DFT results

CmPS in Pnma by r2SCAN+rVV10 -> shear elastic modulus 60 GPa, Young's modulus E 147 GPa
CRe3W in #187 by r2SCAN -> magnetization M 0.00 μ_B/atom
CrMn3O8 in #12 by r2SCAN+U -> cell volume per atom 9.3 Å^3/atom
A15 V3Sn in Pm-3n by PBE -> ΔEf -0.06 eV atom⁻¹; vs experiment: formation enthalpy = -66.9 kJ/mol (cubic, 298 K)
LaMg2Ni in #63 by PBE -> cell volume per atom 22.5 Å^3/atom; vs experiment: volume = 22.75 Å³/atom (diffraction)
HK3O2 in #161, start: HSE06 by G0W0@HSE06 -> smallest direct quasiparticle gap from G0W0 on top of HSE06 4.48 eV, difference between the lowest direct and fundamental band gaps (E_dir − Eg) from G₀W₀ on top of HSE06 0.00 eV
AgI2Na in #166 by r2SCAN -> mass per unit volume 3.81 g/cm3, ΔE vs. competing phases 115 meV atom⁻¹, crystal binding energy relative to isolated atoms 2.40 eV atom⁻¹
CeMg8Zn in #8 by r2SCAN (remark: the magnetic order is undecided) -> maximum on-site magnetic moment 0.79 μ_B, Js 0.00 T, magnitude of the spin polarization at the Fermi level 0.0 %, FM stabilisation energy against the most favourable competing order -1 meV per magnetic atom
Be2CF2O3 in #35 by r2SCAN -> magnetization M 0.00 μ_B/atom
LaVO4 in P6222 by PBE -> ΔEf -3.00 eV atom⁻¹
C4Ca3N8Tl2 in #12 by r2SCAN+rVV10 -> cell volume per atom 16.3 Å^3/atom
CrCuS2 in #160 by r2SCAN -> shear elastic modulus 47 GPa, Young's modulus E 123 GPa
Fe3IrP2 in Pmc21 by r2SCAN -> magnetization M 0.00 μ_B/atom
CuGe2P3 in #9, (13-3)-oriented surface by r2SCAN -> surface energy per unit area 0.91 J m-2
CrF6KMg in #160 by r2SCAN+U -> magnetization M 0.00 μ_B/atom
AlO3Sc in #167 by PBE -> ΔEf -3.15 eV atom⁻¹
NaGaH4 in I-4 by r2SCAN -> mass per unit volume 1.94 g/cm3, ΔE vs. competing phases 28 meV atom⁻¹, crystal binding energy relative to isolated atoms 2.35 eV atom⁻¹
NOP in #12 by r2SCAN+rVV10 -> cell volume per atom 14.6 Å^3/atom
CrCsO4Rb in #12 by r2SCAN -> magnetization M 0.00 μ_B/atom
MnNiS2 in #51 by r2SCAN -> cell volume per atom 15.5 Å^3/atom
Ca2CrReO6 in P21/c by r2SCAN -> mass per unit volume 6.15 g/cm3, ΔE vs. competing phases -9 meV atom⁻¹, crystal binding energy relative to isolated atoms 5.82 eV atom⁻¹, total DOS at the Fermi energy 0.15 per eV per atom
BaMnO2 in #15, transition: Néel by r2SCAN+U fit to orders, Monte Carlo -> antiferromagnetic ordering temperature T_N by total-energy mapping 294 K
Au2F8Mg in #2 by r2SCAN -> magnetization M 0.00 μ_B/atom
BiBr6Cs2Tl in #12 by evGW0 -> theoretical band gap Eg 5.20 eV
GdPtSi in P63/mmc by PBE -> magnetization M 0.00 μ_B/atom
Be2MnNi3 in #123, double counting: fixed, kelvin: 600 by PBEsol+DMFT at 600 K with a fixed double counting -> proportion of states on the magnetic ions at the poorer edge of the DMFT band gap, defined as 0 if the gap is absent or set by a broad band 0.0 %
CaFe2O4-type Cr2NaO4 by r2SCAN+U -> mass per unit volume 4.65 g/cm3, ΔE vs. competing phases 11 meV atom⁻¹, total DOS at the Fermi energy 0.21 per eV per atom
MnPt5As in P4/mmm by r2SCAN -> ΔEf -0.43 eV atom⁻¹
La4NiSb4 in Immm by r2SCAN -> mass per unit volume 6.42 g/cm3, ΔE vs. competing phases 48 meV atom⁻¹, crystal binding energy relative to isolated atoms 4.71 eV atom⁻¹, total DOS at the Fermi energy 0.12 per eV per atom
CsCoO2 in Pna21, transition: Néel by r2SCAN+U fit to orders, mean field -> Néel temperature in the mean-field approximation from a fit to the energies of magnetic configurations 1111 K
Cs5Pr3Te7 in #10 by PBE -> mass per unit volume 4.61 g/cm3, ΔE vs. competing phases 136 meV atom⁻¹
Cl2KTl in #166 by r2SCAN+rVV10 -> ΔEf -1.73 eV atom⁻¹